We ran PET-OMat-S (machine-learned potential) on tetragonal Tl2CrMnCl6 [P4/mmm] and found that its C44 is 15.25 GPa.
When spinel AgIn5S8 is calculated with DFT (PBE) (remark: doubtful: it includes the strain energy of another functional's geometry), the formation energy from the elements is -0.52 eV per atom.
We ran rev-vdW-DF2 on Al2PCl [P3m1] and found that its cell volume per atom is 28.0 Å³ per atom.
In the lab, RbGeI3 (Pm-3m) shows a volume of 43.07 Å³/atom (diffraction). We ran DFT (LDA) on cubic RbGeI3 [Pm-3m] and found that its cell volume per atom is 38.2 Å³ per atom.
We ran DFT (PBEsol) on rhombohedral HgPtF6 [R-3m] (remark: without LO-TO splitting) and found that its highest-frequency Γ mode without LO–TO splitting is 592 1/cm.
When tetragonal CuSn2ZnO4 [P4mm] is calculated with AM05 (remark: doubtful: it includes the strain energy of another functional's geometry), the formation energy from the elements is -0.99 eV per atom.
When orthorhombic Mn3B [Cmcm] is calculated with DFT (PBE) (remark: doubtful; without LO-TO splitting), the highest-frequency Γ mode without LO–TO splitting is 641 1/cm.
We ran DFT (PBE) on triclinic Li3Te4NbO12 [P1] and found that its cell volume per atom is 14.6 Å³ per atom.
When monoclinic SnPbSeTe [P2_1/m] (-2.4% biaxial strain in the (100) plane) is calculated with DFT (PBEsol), the distance from tellurium to the furthest atom in its first coordination sphere is 3.196 Å and the perpendicular strain ε_⊥ along the (100) normal is 1.876 %.
We ran PBE+U on cubic BaFe3Mn4O12 [Im-3] and found that its highest spin magnetic moment among all atomic sites is 4.260 Bohr magnetons.
Measurements on KO3Br (R3m) find a volume of 16.95 Å³/atom (diffraction). We ran r²SCAN+D3(BJ) on KO3Br [R3m] and found that its cell volume per atom is 16.4 Å³ per atom.
When CdTiCo6C2 [P4/mmm] is calculated with MACE-MPA-0 (machine-learned potential), the C44 is 67.78 GPa.